First-principles data

Calculations on LaYIn2O6 [P3m1] with LAK yield a volume of 14.0 Å³ per atom.

With DFT-PBE, we obtain for monoclinic Ga3InO6 [Cm, monoclinic] (-1% [001] uniaxial strain) a volume of 11.8 Å³ per atom.

With GFN1-xTB (tight binding), we obtain for Ge2SiC [P-6m2] (at 0.5 GPa) a volume of 24.5 Å³ per atom.

With DFT-r2SCAN, we obtain for tetragonal LaNi2SiSn [I4mm, tetragonal] a volume of 18.5 Å³ per atom.

Calculations on tetragonal As2LaPd2 [I4/mmm, tetragonal] with DFT-r2SCAN yield a volume of 19.6 Å³ per atom.

Calculations on Th2Co17 [R-3m] (-1.5% uniaxial strain along [11-20]) with CHGNet 0.3.0 (machine-learned potential) yield a volume of 12.8 Å³ per atom.

Calculations on A15 SnZr3 [Pm-3n, cubic] with SevenNet-0 (machine-learned potential) yield a volume of 22.6 Å³ per atom. In the lab, it shows a volume of 22.31 Å³/atom (diffraction).

With DFT-PBE, we obtain for trigonal CHfMoN [P3m1, trigonal] a volume of 11.0 Å³ per atom.

With PET-OMAD-S (machine-learned potential), we obtain for 8H-CSi ((0001)-plane biaxial strain: -1%) a volume of 10.2 Å³ per atom. Measurements on unstrained CSi (8-layer polytype, P63mc) find a volume of 10.34 Å³/atom (diffraction).

Calculations on hexagonal C2NbSi [P6_3mc, hexagonal] (-2.4% [11-20] uniaxial strain) with DFT-PBE yield a volume of 12.3 Å³ per atom.

Calculations on In3GaSe2S2 [P3m1] with PET-OMat-S+D3(BJ) (machine-learned potential) yield a volume of 26.6 Å³ per atom.

With PET-MAD-S 1.6+D3(BJ) (machine-learned potential), we obtain for BiTeCl [P63mc] a volume of 32.8 Å³ per atom.